Simulation summary

## α-Sr$_3$(PO$_4$)$_2$
HSE results
lattice constant a: 5.409 Å
lattice constant c: 19.820 Å
experiment: a = 5.39, c = 19.79 Å

## ZnAl$_2$O$_4$ spinel in Fd$\bar{3}$m, #227
r²SCAN results
lattice constant a: 8.079 Å
experiment: a = 8.085 Å (diffraction)

## C54 TiSi$_2$ in Fddd, #70
RPBE results
lattice constant a: 4.837 Å
lattice constant b: 8.325 Å
lattice constant c: 8.606 Å
experiment: a = 4.8, b = 8.268, c = 8.552 Å (diffraction, on the paper's own axes)

## Heusler Pd$_2$ZrAl in Fm$\bar{3}$m, #225
RPBE results
lattice constant a: 6.506 Å
experiment: a = 6.406 Å (L2_1 Heusler, polycrystal, powder XRD)